DFT (PBEsol) run on Bi2O9Si3 in P63/m, +2.4% uniaxial strain along [1-100] finished: volume = 13.9 Å³/atom
SevenNet-l3i5 (machine-learned potential) run on C3Mo2NZr2 in R-3m finished: lowest optical phonon at the zone centre (negative if imaginary) = -360.3 cm⁻¹
DFT (r2SCAN) run on Co5Ga3 in Cmmm (remark: doubtful: it includes the strain energy of another functional's geometry) finished: formation energy = -0.15 eV/atom
TM run on N4Ta2Ti3 in C2/m, at 4 GPa finished: density of states within about 0.2 eV of the Fermi level = 0.385 states/eV per atom
DD-r2SCANH run on MgMnO6Te in P312, at 6 GPa (remark: not the ground state) finished: net magnetic moment = 0.33 μB/atom
DFT (PBEsol) run on LaBiO4 in C2/c, +1% uniaxial strain along [010], other dimensions held finished: computed band gap = 0.91 eV
HSEsol run on CaGe4LaNi4 in P4/mmm finished: density of states within about 0.2 eV of the Fermi level = 0.463 states/eV per atom
DFT (PBEsol) run on anosovite-type tantalum(V) nitride, +3% uniaxial strain along [100], other dimensions held finished: mean electron effective mass = 0.40 m_e
WC run on Zr6ZnBi2 in P-62m finished: formation energy = -0.39 eV/atom
HSEsol run on strontium indate in Ama2 finished: computed smallest direct gap = 2.693 eV; vs measured: SrIn2O4 (orthorhombic, Pnma): band gap = 3.8 eV (powder, UV-vis diffuse reflectance)
DFT (r2SCAN) run on InScYZn in P4/nmm finished: density of states within about 0.4 eV of the Fermi level = 0.607 states/eV per atom, energy relative to the F-43m order = -11.09 meV/atom
PET-OMat-S (machine-learned potential) run on PtW8 in I4/mmm, at 16 GPa finished: volume = 15.4 Å³/atom
hybrid DFT (HSE06) run on Ag2Na2PRb2Sb in Pm finished: onset of strong absorption (10 per μm) = 1.945 eV, reflectance at 589 nm = 33.27 %, refractive index at 589 nm = 3.574, extinction coefficient at 589 nm = 0.708, refractive index at 193 nm = 0.863, extinction coefficient at 193 nm = 1.484
DFT (r2SCAN) run on chalcopyrite cadmium tin arsenide, -0.75% biaxial strain in the (110) plane finished: energy relative to the unstrained cell = 1.137 meV/atom, mean in-plane stress, positive in tension = -0.778 GPa
DFT (r2SCAN) run on CdInPt in P4/nmm finished: density = 10.73 g/cm³, mean distance to the nearest neighbour = 2.755 Å, lattice constant a = 4.511 Å, lattice constant c = 6.425 Å, mean distance from the Cd site to its 4 nearest neighbours = 2.813 Å
SevenNet-l3i5 (machine-learned potential) run on GeP4SiSn2 in I-4 (remark: doubtful: it relaxed to a cell whose proportions differ from the given one's by over 8%) finished: lowest optical phonon at the zone centre (negative if imaginary) = -37.16 cm⁻¹
PBEsol+SOC run on La3Si2 in P4/mbm, on the lattice of Pu3Si2 finished: density of states within about 0.2 eV of the Fermi level = 1.051 states/eV per atom
PET-OMat-S (machine-learned potential) run on CaVMnP2 in I-4m2 finished: bulk modulus = 54 GPa
LAK run on InNiY in C2/m (remark: doubtful: it includes the strain energy of another functional's geometry) finished: energy relative to the P-62m structure = 26.50 meV/atom
r2SCAN-L run on Pt3Si in C2/m, +1.5% biaxial strain in the (001) plane finished: density of states within about 0.2 eV of the Fermi level = 0.215 states/eV per atom
hybrid DFT (HSE06) run on AlAs2In4Sb3 in Imm2 finished: computed smallest direct gap = 0.466 eV
hybrid DFT (HSE06) run on zinc oxide in R3m finished: volume = 12.0 Å³/atom; vs measured: ZnO (P63mc): volume = 11.90 Å³/atom (298 K, diffraction)
DFT (PBEsol) run on AsAu6Cd in Pmm2 finished: formation energy = -0.01 eV/atom
SevenNet-l3i5 (machine-learned potential) run on Au3CoIn3Ni3 in P3m1 finished: elastic constant C44 = 23.10 GPa, Poisson's ratio (Hill average) = 0.389, longitudinal speed of sound in a polycrystal = 3.532 km/s, transverse speed of sound in a polycrystal = 1.504 km/s, elastic Debye temperature = 195.3 K